DFT results

GeBiSbSe4 (space group I-4m2, No. 119), at 4.5 GPa; GGA-PBEsol; ΔV/V -6.636 %
TiSSe, isolated sheet, cell parameters taken from HfSSe; HSE06; calculated minimum vertical band gap 0.928 eV
TiNiAl2 (space group P3m1, No. 156); GGA-PBE; unit cell dimension a 2.822 Å; c-axis lattice parameter 8.548 Å; density ρ 4.522 g/cc; average nearest-neighbour interatomic distance 2.599 Å
K2Mn2O3 (space group P21/c), -1.5% biaxial strain in the (100) plane; GGA-PBE; unit cell dimension a 6.125 Å; unit-cell parameter b 6.356 Å; c-axis lattice parameter 6.452 Å; density ρ 3.425 g/cc; average nearest-neighbour interatomic distance 2.215 Å; shortest O–neighbor distance in the first coordination shell 2.012 Å
YScGaN3 (space group Cmmm, No. 65), cell parameters taken from YScInN3; GGA-PBEsol; average nearest-neighbour interatomic distance 2.196 Å; mean distance between the gallium site and the 6 closest atoms 2.291 Å
Al3BP2As2 (space group Pmm2, No. 25); GGA-PBEsol; harmonic mean of the directional hole effective masses 0.283 mₑ
cubic Sc2O3 (space group Ia-3, No. 206); GGA-PBEsol; calculated minimum vertical band gap 3.828 eV; vs observed: band gap 6.0 eV (approximate)
LaSbN2I2 (space group Pmm2, No. 25); PBE+D3(BJ); first-shell Sb bond distance (max.) 2.214 Å
WMo2Si6 (space group C222, No. 21); r²SCAN; E_form -0.37 eV per atom
AlCl3 (space group P321, No. 150); GGA-PBE; total energy with respect to the R-3c structure 80.75 meV/atom
ice XI (H2O); MACE-MPA-0+D3(BJ) (machine-learned potential); cell volume per atom 9.6 Å³ per atom; vs observed: volume 10.72 Å³/atom (diffraction)
CdTeMoO6 (space group P-42_1m, No. 113); PET-OMat-S+D3(BJ) (machine-learned potential); cell volume per atom 14.2 Å³ per atom; vs observed: volume 14.07 Å³/atom (293 K, diffraction)
GaAl2B2N5 (space group R3m, No. 160), -1.2% axial strain in the [0001] direction; GGA-PBE; avg. transverse strain ε_T 0.214 %
SnS2 (space group I-42d, No. 122); r²SCAN (remark: doubtful: it includes the strain energy of another functional's geometry); E_form -0.42 eV per atom; vs observed: SnS2 (P-3m1): formation enthalpy -150 kJ/mol (298 K, thermochemical tables)
Pt4S3Se5 (space group P3m1, No. 156), +1.2% (0001) biaxial strain; r2SCAN+D3(BJ); D(E) averaged from about 0.4 eV below to about 0.4 eV above E_F 0.160 states/eV per atom; E(ε) − E(0) 3.404 meV/atom; half-trace of the in-plane stress tensor (compression negative) 2.177 GPa
MgAl2HfO6 (space group P4/mmm, No. 123); GGA-PBEsol (remark: doubtful: it includes the strain energy of another functional's geometry); E_form -2.78 eV per atom